Computed values

Compound  Space group  Case  Method  Remark  Result  experiment
MnBr2  -  2D sheet  DFT (r2SCAN)  not the ground state  VBM depth below vacuum 6.54 eV  -
GeSiO4  C2221, No. 20  +2% uniaxial strain along [001]  DFT-PBEsol  -  electron effective mass m* 0.53 m_e  -
Zn2Al5  C2/m, No. 12  -1.5% biaxial strain in the (001) plane  DFT (r2SCAN)  -  V/N 15.4 Å³/atom  -
full-Heusler TaFe2Al  Fm-3m, No. 225  -  DFT-PBEsol  -  Voigt–Reuss–Hill shear modulus 148.7 GPa; VRH Young's modulus 369.5 GPa; νH 0.242; longitudinal wave velocity of the polycrystalline aggregate 6.414 km/s; vt (polycrystal) 3.741 km/s; Debye temperature from elastic constants 532.5 K  -
In2Ga4Se3S3  -  2D sheet, +3% uniaxial strain along a shortest lattice vector  DFT-PBEsol  -  electron effective mass m* 0.20 m_e  -
SiSn  R3m, No. 160  -0.5% biaxial strain in the (0001) plane  GFN1-xTB (tight binding)  -  energy relative to the unstrained structure 0.391 meV atom⁻¹; average of the two in-plane principal stresses (tension taken as positive) -0.461 GPa  -
Be3CdS2Se2  R3m, No. 160  on the lattice of Be3ZnS2Se2  DFT-PBEsol  -  theoretical Eg 0.88 eV  -
Ga8Se7S  P3m1, No. 156  -  PBE+D3(BJ)  -  E_form -0.57 eV atom⁻¹  -
CsCl-type FeCo  -  -  DFT-PBE  -  V/N 11.5 Å³/atom  volume = 11.66 Å³/atom (diffraction)
WMoSi4  C2/m  -3% uniaxial strain along [001]  DFT-PBEsol  -  DOS near EF (about ±0.2 eV) 0.105 states/eV per atom; energy relative to the unstrained structure 15.13 meV atom⁻¹; σ (uniaxial, tension positive) -12.16 GPa  -
Mo2Nb2CN3  P3m1, No. 156  -  MACE-MPA-0 (machine-learned potential)  -  E_form -0.54 eV atom⁻¹  -
IrPd2NiGe2  P-4m2  +2.4% uniaxial strain along [100]  DFT-PBE  -  DOS near EF (about ±0.2 eV) 0.384 states/eV per atom; energy relative to the unstrained structure 2.437 meV atom⁻¹; σ (uniaxial, tension positive) 2.417 GPa  -
Ga2AlSb3  P3m1, No. 156  -1% biaxial strain in the (10-10) plane  PET-MAD-S 1.6 (machine-learned potential)  -  energy relative to the unstrained structure 1.857 meV atom⁻¹; average of the two in-plane principal stresses (tension taken as positive) -1.068 GPa  -
Pd3Zn3SnGe  Pm, No. 6  -  DFT-PBEsol  -  V/N 15.3 Å³/atom  -
Fe4PbSi3  R3  -  DFT-PBEsol  -  net magnetization 0.51 μB per atom  -
CoPdSi2  P21, No. 4  -  LAK  -  DOS near EF (about ±0.2 eV) 0.414 states/eV per atom  -
SrLa2Sn3O9  P-3m1, No. 164  -  PET-OMat-S (machine-learned potential)  -  V/N 15.2 Å³/atom  -
GaGeSbTe4  I-4m2, No. 119  on the lattice of ScGeSbTe4  DFT-PBEsol  -  DOS near EF (about ±0.2 eV) 0.522 states/eV per atom  -
YIn3N4  Pmmm  -  PW91  doubtful  DOS near EF (about ±0.2 eV) 0.011 states/eV per atom  -
Fe2PtNi  Cmmm  -  SevenNet-0 (machine-learned potential)  -  softest optical mode frequency at q = 0 (negative if unstable) 41.03 cm-1  -
HgCoOSe  P3m1, No. 156  -  MS2  not the ground state  net magnetization 0.60 μB per atom  -
HfZrTa2Si4  Pm  -  DFT-PBEsol  -  E_form -0.72 eV atom⁻¹  -
TiMoMn2  Fm-3m, No. 225  -  WC  -  theoretical Eg 0.00 eV  -
Ru2CoNi  R-3m, No. 166  -1.2% biaxial strain in the (11-20) plane  DFT-PBEsol  -  net magnetization 0.22 μB per atom  -
Sn2C  Imma, No. 74  -  DFT-PBEsol  -  theoretical Eg 0.00 eV  -
PdNi3Ge4  Pm, No. 6  -1.6% uniaxial strain along [100]  DFT-PBE  -  V/N 14.4 Å³/atom  -
CuTe2Cl  -  2D sheet, +3.6% biaxial strain in its plane  DFT-PBEsol  -  mean nearest-neighbor separation 2.417 Å; thickness d from the bottommost to the topmost atom 2.586 Å; minimum distance from Te to its nearest neighbors 2.528 Å; longest Te–neighbour distance in the first coordination sphere 2.875 Å  -
MoNbS4  P-6m2  -  PBE+D3(BJ)  -  DOS near EF (about ±0.2 eV) 0.429 states/eV per atom  -
In2GaAlSe6  -  2D sheet, +6% biaxial strain in its plane  hybrid DFT (HSE06)  -  EA 4.41 eV  -
LiFe6Ga4  R-3m, No. 166  -1.5% biaxial strain in the (0001) plane  MACE-MPA-0 (machine-learned potential)  -  energy relative to the unstrained structure 5.340 meV atom⁻¹; average of the two in-plane principal stresses (tension taken as positive) -4.460 GPa  -
YLuAl2O6  P-3m1, No. 164  +0.8% biaxial strain in the (0001) plane  DFT-PBE  doubtful  electron effective mass m* 0.06 m_e  -
HfTaNb2N4  P3m1  -  DFT (r2SCAN)  -  DOS near EF (about ±0.2 eV) 0.190 states/eV per atom  -